First-principles data

At the GGA-PBE level, the (111) facet of cuprite (dicopper oxide) (film thickness 9.9 Å) shows an ionization potential of 4.85 eV. Experimentally, the (111) surface of Cu2O (Pn-3m) has an ionisation energy of 5.62 eV (cuprite, simple cubic, (111) face, 300 K, photoemission with 6 eV laser light). According to LDA (VWN), a nanosheet of 3R graphite (carbon) (4-layer) has a calculated band gap of 0.00 eV. Experimentally, C (graphene) has a band gap of 0.0 eV (monolayer, large-area graphene, zero-gap). According to PBE+D3(BJ), a nanosheet of bulk Janus 3R-MoSSe (2-layer) (remark: doubtful) has an electron affinity of 4.91 eV. At the RPBE level, the (101) facet of Ca4 Ge1 Si1 (#123) (film thickness 16.4 Å) shows a calculated smallest direct gap of 0.671 eV. According to WC, the (010) facet of Nb1 W1 (#67) (film thickness 4.6 Å) has a work function of 4.60 eV. At the DFT-LDA level, a nanosheet of 4H-stannic sulfide (3-layer) shows an electron affinity of 5.67 eV. Experimentally, SnS2 (P-3m1) has an electron affinity of 4.16 eV (single crystal, 300 K, slight surface contamination, possible band bending, XPS and IPES). According to SevenNet-0 (machine-learned potential), In3AsSb2 (P-3m1) has a volume of 27.0 Å³/atom. According to GGA-PBEsol, Ge1 O8 Si2 Sn1 (#5) has a mean distance from Ge to its 4 nearest neighbours of 1.743 Å and a mean distance from Sn to its 4 nearest neighbours of 1.945 Å. According to r2SCAN meta-GGA, cinnabar cadmium(II) telluride has a volume of 31.4 Å³/atom. In experiments on CdTe (F-43m), the volume is 34.01 Å³/atom (diffraction). According to r2SCAN meta-GGA, a Sn atom occupying an Al lattice site in Cr3Si-type triniobium aluminide (substitution level 1/8) has a density of states within about 0.4 eV of the Fermi level of 1.177 states/eV per atom. At the GGA-PBE level, a neutral O interstitial defect in Cd5 S4 Se1 (#160) (30-atom supercell, elemental reference states) shows a formation energy of 0.12 eV. According to GGA-PBE, an O atom occupying a N lattice site in gallium mononitride (substitution level 1/18) has a lattice constant a of 3.233 Å, a lattice constant c of 5.277 Å, a mean distance from the doped site to its 4 nearest neighbours of 2.051 Å and a change in volume per atom of 1.319 %.